Computed values

r2SCAN meta-GGA run on orthorhombic Y2W3O12 in Pbcn, (100) surface finished: surface energy per unit area = 0.40 J/m^2
r2SCAN meta-GGA run on Ti2LuN2 in Immm finished: net magnetization = 0.00 μB per atom
r2SCAN+rVV10 run on Ca2Pb2Mg2WTeO12 in P1 finished: shear modulus μ = 73 GPa, elastic modulus (E) = 187 GPa
DD-RSH-CAM with spin-orbit coupling run on Al4MgAs4Te in Pca21 finished: calculated smallest vertical gap relative to the band gap Eg, both from DD-RSH-CAM = 0.00 eV
r2SCAN+U run on Fe2Se3O10 in P-1 finished: bulk modulus B = 54 GPa
HSE06 (on a learned potential's structures, which DFT didn't relax again where its forces were small, with any size correction from that potential's own relaxations, and in HSE06's lattice) run on In2BaO4 in Fd-3m, ion: H, by: interstitial, directions: 3 finished: energy barrier for interstitial hydrogen migration in three dimensions with the HSE06 hybrid functional = 0.52 eV
HSE06 hybrid DFT run on CdAgI3 in R-3 finished: mean atomic volume = 38.7 Å3/atom
r2SCAN meta-GGA run on W4Ta in I4/mmm, (1 1 0) slab finished: work function φ = 4.78 eV
r2SCAN+U run on Ti2FeMnO6 in P1 finished: net magnetization = 0.00 μB per atom
r2SCAN meta-GGA run on Zn3Be8GaTe12 in P1 (remark: or more) finished: effective hole mass mh* along the direction of largest mass = 50 mₑ
r2SCAN meta-GGA run on Nb12KC8Se8 in P63/mmc finished: shear modulus μ = 36 GPa, elastic modulus (E) = 90 GPa
r2SCAN+rVV10 run on WTeO5 in P21 finished: calculated energy gap = 1.95 eV
a Pourbaix diagram (r2SCAN+rVV10, with tabulated energies of ions and oxides) run on Pd15GdSe31Cl in P1, pH: 7 finished: Pourbaix decomposition energy at pH 7 and 1.23 V = 2.32 eV atom⁻¹, fraction of non-O, non-H atoms dissolved or released as gas at pH 7 and 1.23 V = 67 %, volume of O-bearing solid corrosion products normalized to the volume of material consumed (pH 7, 1.23 V) = 0.4
r2SCAN meta-GGA run on TaN in Pm finished: mean atomic volume = 11.0 Å3/atom [measured: TaN (P6/mmm): volume = 11.31 Å³/atom (diffraction)]
r2SCAN+rVV10 run on ordered Cd0.5Zn0.5S in R32 finished: shear modulus μ = 14 GPa, elastic modulus (E) = 38 GPa
r2SCAN+U run on NiTi7V7O28P in P1 finished: mass per unit volume = 4.11 g cm⁻³, energy above the convex hull of competing phases = 47 meV/atom